Compound, Space group, measured, Theory, Computed electronic band gap [eV]
CsZnBr3, R3m, -, DFT-HSE06, 4.2
AuNa, R-3m, -, DFT-PBEsol, 0.0
LuWSe2Br3, C2, -, r2SCAN+rVV10, 1.5
TlInO2, R-3m, -, DFT-r2SCAN, 1.0
In3Pb, Pm-3m, -, DFT-r2SCAN, 0.0
ClCs3O, P63/mmc, -, DFT-HSE06, 3.1
GeI2, Pnma, GeI2 (P-3m1): band gap = 2.59 eV (optical measurement), r2SCAN+rVV10, 2.0
Ru2Tc, P63/mmc, -, DFT-r2SCAN, 0.0